Calculated properties

We ran HSE on Zn5CdMgO7 (R3m) and found that its lattice constant a is 3.267 Å and its lattice constant c is 56.66 Å.
We ran GGA-PBEsol on disilicon carbide (Si2C) (Cm) and found that its density of states within about 0.4 eV of the Fermi level is 0.186 states/eV per atom.
We ran DFT-LDA on a neutral S-on-Te antisite (next to 3 W) in WVS3Te (P3m1) (36-atom cell) and found that its density of states within about 0.4 eV of the Fermi level is 0.381 states/eV per atom, its spin polarisation near the Fermi level is -18.44 %, its net spin moment of the cell is 4.209 μB and its largest spin moment on one atom is 0.641 μB.
We ran DFT-LDA on a neutral vacant Ir site (Va_Ir) (9-fold site) in IrTiSc (P31m) (27 atoms per supercell) and found that its density of states within about 0.4 eV of the Fermi level is 1.121 states/eV per atom.
When the (110) surface of MgScHfFe (P4mm) (10.8 Å film) is calculated with r²SCAN, the mean distance to the nearest neighbour is 2.684 Å, the distance between the film's outermost nuclei is 9.124 Å and the shortest distance between two atoms is 2.425 Å.
We ran r²SCAN on a La dopant on a Lu site (La_Lu) in lutetium disilicate (Lu2Si2O7) (C2/m) (1 out of 6) and found that its substitution energy is 0.21 eV.
When ordered In0.6Ga0.4P(100) surface (I-4m2) (6.0 Å thick film) is calculated with v2-sregTM, the ionization potential is 5.29 eV.
When a P dopant on an O site (P_O) (site 4 of 6) in aluminum orthoniobate (AlNbO4) (P2) (1 out of 24) is calculated with GGA-PBEsol (remark: doubtful: differences from other cells or methods may come from unequal k-meshes, smearings or other settings), the largest spin moment on one atom is 0.372 μB.
When SnGa3Pd(010) surface (P21/m) (7.8 Å thick film) is calculated with DFT-LDA, the computed band gap is 0.00 eV.
We ran DFT-LDA on the (100) surface of MgSnN2 (Pna21) (14.8 Å film) and found that its computed smallest direct gap is 0.363 eV. As measured, bulk MgSnN2 (alloy, Fm-3m) has a band gap of 2.3 eV.
We ran r2SCAN+rVV10 on NiRh4Sr2Sb3 (C222) and found that its density of states within about 0.4 eV of the Fermi level is 0.708 states/eV per atom, its spin polarisation near the Fermi level is -14.26 % and its largest spin moment on one atom is 0.801 μB.
When the (010) surface of LaBiO2Se (P21/m) (6.1 Å film) is calculated with mTASK, the computed band gap is 3.28 eV.
We ran r2SCAN+D3(BJ)-ATM on a neutral O interstitial in CsKS (P4/nmm) (24-atom cell, from the pure elements) and found that its defect formation energy is -1.40 eV.
We ran HISS on helvite (Mn4Be3Si3O12S) (remark: not the ground state) and found that its computed band gap is 4.98 eV.
We ran r2SCAN+SOC on a neutral Sn vacancy (3-fold site) in Sn4Bi2P (R-3m) (28-atom cell) and found that its density of states within about 0.4 eV of the Fermi level is 0.435 states/eV per atom.
We ran PET-OMat-S (machine-learned potential) on GaAgPd2(110) surface (P4/mmm) (4.1 Å thick film) and found that its surface energy is 1.00 J/m².
When IrCs3H6(110) surface (Fm-3m) (6.3 Å thick film) is calculated with DFT-LDA, the ionization potential is 3.02 eV.
We ran r²SCAN on Ca substituting for Mg (site 2 of 2) in Mg2SnSiAs4 (I-4) (1 in 10) and found that its computed widest gap near the Fermi level is 1.498 eV and its computed gap between filled and empty levels is 1.498 eV.
When KO3Br(11-20) surface (R3m) (11.9 Å thick film) is calculated with GGA-PBEsol, the computed band gap is 3.90 eV.
When PtPd9Sn2 (P4/mmm) is calculated with r²SCAN, the lattice constant a is 4.001 Å and the lattice constant c is 11.74 Å.
When PtMg2Sr(001) surface (Cmcm) (12.2 Å thick film) is calculated with HSE, the work function is 3.28 eV.
When neutral vanadium on the Ta site (site 1 of 3) in VNbTa4N6 (P-6) (36 atoms per supercell) is calculated with r2SCAN+SOC, the density of states within about 0.4 eV of the Fermi level is 0.178 states/eV per atom.
When MnMgTe2 (P-4m2) is calculated with DFT-LDA (remark: not the ground state), the net moment is 1.25 μB per atom.
We ran WC on CoNi2Si3 (P4/mmm) and found that its computed band gap is 0.00 eV.
When a Hf dopant on a Cd site (Hf_Cd) in cadmium diarsenide (CdAs2) (I4122) (1 out of 8) is calculated with MACE-MPA-0 (machine-learned potential), the substitution energy is 0.30 eV.
We ran mBEEF on a neutral vacant Ge site (Va_Ge) in LaKGeS4 (P21) (28-site supercell, all Δμ = 0 relative to the elemental phases) (remark: doubtful: it includes the strain energy of another functional's geometry) and found that its defect formation energy is 3.62 eV.
We ran PET-OMat-S (machine-learned potential) on GaFeCsF6 (P312) and found that its lowest optical phonon at the zone centre (negative if imaginary) is 57.82 cm⁻¹.
When an O dopant on a N site (O_N) (site 4 of 4) in VTi5N3 (Cmmm) (1 out of 12) is calculated with HSE, the density of states within about 0.4 eV of the Fermi level is 0.389 states/eV per atom.
When a Mn dopant on a Co site (Mn_Co) (site 1 of 2) in NiCo3Si8 (P4/mmm) (1 out of 12) is calculated with HSE, the substitution energy is 2.99 eV.
We ran r²SCAN on Cs2NiP2S6 (P21/c) and found that its computed widest gap near the Fermi level is 1.473 eV and its computed gap between filled and empty levels is 1.473 eV.
When neutral Zn on the Ag site (Zn_Ag) (site 5 of 5) in SnZn3Ag12 (P4/mmm) (32-site supercell, all Δμ = 0 relative to the elemental phases) is calculated with DFT-LDA (remark: doubtful: it includes the strain energy of another functional's geometry), the defect formation energy is 0.09 eV.
When HfAs(001) surface (Cmcm) (10.9 Å thick film) is calculated with r²SCAN, the work function is 3.09 eV.